First-principles data

r²SCAN run on ZnCs4Sb2 in R-3m, #166 finished: atomic volume = 53.5 Å^3/atom
LDA run on LaSr2NaSe4 in P2/m, #10 finished: atomic volume = 27.7 Å^3/atom
PET-MAD-S 1.6 (machine-learned potential) run on hexagonal ZrP in P63/mmc finished: atomic volume = 18.7 Å^3/atom [lab value: ZrP (Fm-3m): volume 18.30 Å³/atom (diffraction)]
PBEsol run on AlGaAgCuO4 in I-4, #82 finished: atomic volume = 12.1 Å^3/atom
optB88-vdW run on Ir3V in Pm-3m, #221 finished: atomic volume = 14.1 Å^3/atom [lab value: volume 13.85 Å³/atom (diffraction)]
PET-MAD-S 1.6 (machine-learned potential) run on InMo3 in P4/mmm, #123 (remark: doubtful: it relaxed to a cell whose proportions differ from the given one's by over 8%) finished: atomic volume = 17.0 Å^3/atom
PET-OMat-S (machine-learned potential) run on TlAgGeSe4 in I-4, #82 finished: atomic volume = 28.1 Å^3/atom
PBEsol run on TiTa3C4 in Pmmm, #47 finished: atomic volume = 10.7 Å^3/atom
PBEsol run on C2Si3 in C2/m, #12 finished: atomic volume = 12.0 Å^3/atom
HSE06 run on CdZnMg4Se6 in C2/m, #12 finished: atomic volume = 20.6 Å^3/atom
GFN1-xTB (tight binding) run on GeSi10C in P3m1, +0.75% biaxial strain in the (11-20) plane finished: atomic volume = 20.4 Å^3/atom
PBEsol run on Pb6Se5Te in C2/m finished: atomic volume = 29.2 Å^3/atom
HSE06+D3(BJ) run on V2MgCl6 in C2/m, #12 (remark: not the ground state) finished: atomic volume = 21.1 Å^3/atom
HSE06 run on Nb4W5 in C2/m, #12 finished: atomic volume = 16.6 Å^3/atom
HSE06 run on AlGa2Y2Sb5 in R3m, #160 finished: atomic volume = 33.8 Å^3/atom
r²SCAN run on Ba2CuAg in R3m finished: atomic volume = 39.0 Å^3/atom